DFT results

crystal; symmetry; system; theory; remark; result; expt.
shandite-type Pd3Tl2S2; -; -; LDA; doubtful: it includes the strain energy of another functional's geometry; E_f -0.41 eV atom⁻¹; -
PdAl2; Fm-3m, no. 225; mercury-for-aluminum substitution, 1/32 substitution; PET-OMat-S (machine-learned potential); -; ΔE_sub 1.21 eV; -
LaCuO3; P21/c, no. 14; neutral oxygen vacancy (site 3 of 3), supercell of 40 atoms; r2SCANh; doubtful; calculated widest gap in the density of states around EF 0.945 eV; -
Pt3Al; P4/mbm, no. 127; calcium-for-platinum substitution (site 3 of 3), 1/24 substitution; MS-B86bl; doubtful: it includes the strain energy of another functional's geometry; ΔE_sub 0.54 eV; -
tetragonal lanthanum vanadate; I41/amd, no. 141; selenium-for-vanadium substitution, 1/8 substitution; PBEsol; -; "calculated widest gap in the density of states around EF 3.119 eV; calculated electronic gap between occupied and empty levels 0.000 eV"; LaVO4 (P21/c): optical gap = 3.4 eV (roughly, from a Tauc plot that assumes an indirect gap, at room temperature, by diffuse reflectance, on a polycrystal)
AgCu8Se6; R-3, no. 148; neutral copper vacancy (7-fold site), supercell of 30 atoms; rev-vdW-DF2; -; density of electronic states g(E) within roughly 0.4 eV on either side of the Fermi level 0.600 states/eV per atom; -
zirconium monosulfide; I41md, no. 109; tin-for-zirconium substitution, 1/18 substitution; HSE06; doubtful: it includes the strain energy of another functional's geometry; ΔE_sub 4.41 eV; -
Cu2Ge3O8 (100) surface; C2/m, no. 12; t_film = 9.6 Å; MACE-MPA-0 (machine-learned potential); not the ground state; surface energy per unit area 0.43 J/m²; -